Crystal; Space group; Case; Method; Remark; Result; experiment
rhombohedral Bi2Te3; R-3c; -; GGA-PBEsol; -; volume 37.3 Å³/atom; Bi2Te3 (R-3m): volume 33.87 Å³/atom (diffraction)
tetragonal Zr2VSi2; P4/mbm; with the lattice vectors of Nb2VSi2; r²SCAN; -; density of states within about 0.2 eV of the Fermi level 0.462 states/eV per atom; -
monoclinic Al2SSe2; Cc; -; PET-OMAD-S+D3(BJ) (machine-learned potential); -; volume 22.3 Å³/atom; -
tetragonal Nb8Te3S; I4mm; -; HSE12s; doubtful: it includes the strain energy of another functional's geometry; energy of mixing from Nb2Te and Nb2S in the P4/nmm structure 3.444 meV/atom; -
tetragonal NbMoRhAl; P4mm; -; PET-MAD-S 1.6 (machine-learned potential); doubtful: the cell is unstable against strain in DFT; "shear modulus (Hill average) 69.54 GPa; Young's modulus (Hill average) 185.7 GPa; elastic constant C11 277.1 GPa; elastic constant C12 171.0 GPa; elastic constant C13 124.7 GPa; elastic constant C33 293.2 GPa"; -
cubic LiCu3TiTe4; P-43m; (111) plane strained biaxially by +3%; r²SCAN; -; "lowest optical phonon at the zone centre (negative if imaginary) 60.15 cm⁻¹; mean electronic relative permittivity 8.241; long-wavelength refractive index (mean over directions) 2.871"; -
cubic MnAl; Pm-3m; -; HSE; -; "density of states within about 0.2 eV of the Fermi level 0.321 states/eV per atom; spin polarisation near the Fermi level -56.29 %; largest spin moment on one atom 3.900 μB"; MnAl (τ, P4/mmm): ordered moment 1.94 μB (for Mn)
tetragonal ZrMo2NbN4; P4/mmm; with the lattice vectors of ZrTi2NbN4; HSE; -; density of states within about 0.2 eV of the Fermi level 0.469 states/eV per atom; -